DFT results

Within sX-LDA, the (001) surface plane of zirconium dodecaboride (ZrB₁₂) [Fm3̄m, No. 225] (7.4 Å slab) is found to have a computed Eg of 0.00 eV. Measurements on bulk ZrB12 (Fm-3m) find a band gap of 0 eV (a metal, no gap).